When BaMg2As2 (100) (No. 139) (17.2 Å film) is calculated with HSE, the calculated band gap Eg is 1.00 eV.

We ran HISS on Sc5Co4Cu (110) (No. 123) (6.5 Å film) and found that its calculated band gap Eg is 0.00 eV.

When Ba2SrIn (110) (No. 82) (10.0 Å film) is calculated with HSE, the calculated band gap Eg is 0.00 eV.

When Pt5PdGe2Si (010) (No. 38) (22.8 Å film) is calculated with HSE12s, the calculated band gap Eg is 0.00 eV.

We ran HSE12 on a sheet of Si2Te2I (P-1) (4 layers) and found that its calculated band gap Eg is 2.33 eV.

We ran r²SCAN on HfRu2Ge (110) (No. 225) (8.8 Å film) and found that its calculated band gap Eg is 0.00 eV.

When Hf2AgZn2 (100) (No. 127) (10.0 Å film) is calculated with r2SCAN+rVV10, the calculated band gap Eg is 0.00 eV.

When SmSF (100) (No. 129) (3.9 Å film) is calculated with HSE (remark: doubtful), the calculated band gap Eg is 2.39 eV. In the lab, bulk SmSF (P4/nmm) shows a band gap of 2.53 eV (optical absorption edge).